{"compound": "Fe5Mn3", "space_group": "No. 229", "method": "MEAM (force field)", "remark": "without LO-TO splitting", "highest phonon wavenumber at q = 0 (without LO–TO splitting) [cm-1]": 269}
{"compound": "Hf2Si2CGe3", "space_group": "Amm2", "method": "PET-OMat-S (machine-learned potential)", "remark": "without LO-TO splitting", "highest phonon wavenumber at q = 0 (without LO–TO splitting) [cm-1]": 755}
{"compound": "ordered Hg0.5Zn0.5Te", "space_group": "No. 160", "system": "+3.6% equibiaxial strain in (11-20)", "method": "PBE+D4", "remark": "without LO-TO splitting", "highest phonon wavenumber at q = 0 (without LO–TO splitting) [cm-1]": 175}
{"compound": "GaBSb2", "space_group": "No. 160", "method": "PET-OMAD-S (machine-learned potential)", "remark": "without LO-TO splitting", "highest phonon wavenumber at q = 0 (without LO–TO splitting) [cm-1]": 544}
{"compound": "Sr2ZrNbO6", "space_group": "P4/mmm", "method": "SevenNet-0 (machine-learned potential)", "remark": "without LO-TO splitting", "highest phonon wavenumber at q = 0 (without LO–TO splitting) [cm-1]": 670}
{"compound": "fluorite-type CoSi2", "system": "under uniaxial strain of +2.4% in the [111] direction", "method": "LDA", "remark": "without LO-TO splitting", "highest phonon wavenumber at q = 0 (without LO–TO splitting) [cm-1]": 346}
{"compound": "CaF2-type NiSi2", "system": "under uniaxial strain of -1.5% in the [001] direction", "method": "GFN1-xTB (tight binding)", "remark": "without LO-TO splitting", "highest phonon wavenumber at q = 0 (without LO–TO splitting) [cm-1]": 212}
{"compound": "LiBiO3", "space_group": "R-3", "method": "SevenNet-l3i5 (machine-learned potential)", "remark": "without LO-TO splitting", "highest phonon wavenumber at q = 0 (without LO–TO splitting) [cm-1]": 578}
{"compound": "AlAgCu2", "space_group": "No. 10", "method": "PET-OMat-S (machine-learned potential)", "remark": "without LO-TO splitting", "highest phonon wavenumber at q = 0 (without LO–TO splitting) [cm-1]": 289}
{"compound": "In2AlSb2As", "space_group": "P3m1", "system": "-1.2% biaxial strain in the (0001) plane", "method": "PBEsol", "remark": "without LO-TO splitting", "highest phonon wavenumber at q = 0 (without LO–TO splitting) [cm-1]": 347}
{"compound": "ordered Ga0.5Al0.5Sb", "space_group": "No. 156", "method": "PBE", "remark": "without LO-TO splitting", "highest phonon wavenumber at q = 0 (without LO–TO splitting) [cm-1]": 305}
{"compound": "SnSi5", "space_group": "No. 156", "method": "LDA", "remark": "without LO-TO splitting", "highest phonon wavenumber at q = 0 (without LO–TO splitting) [cm-1]": 494}
{"compound": "zinc-blende BP", "space_group": "F-43m", "method": "LDA", "remark": "without LO-TO splitting", "highest phonon wavenumber at q = 0 (without LO–TO splitting) [cm-1]": 827, "experiment": "highest zone-centre phonon 794 cm⁻¹ (zinc blende, 300 K, Raman scattering)"}
{"compound": "LaCu2In", "space_group": "Fm-3m", "method": "PBEsol", "remark": "without LO-TO splitting", "highest phonon wavenumber at q = 0 (without LO–TO splitting) [cm-1]": 154}
{"compound": "LiLaHfZrO6", "space_group": "No. 82", "method": "MACE-MPA-0 (machine-learned potential)", "remark": "without LO-TO splitting", "highest phonon wavenumber at q = 0 (without LO–TO splitting) [cm-1]": 782}
{"compound": "Co3Pt3Cu2", "space_group": "No. 160", "method": "MACE-MPA-0 (machine-learned potential)", "remark": "without LO-TO splitting", "highest phonon wavenumber at q = 0 (without LO–TO splitting) [cm-1]": 243}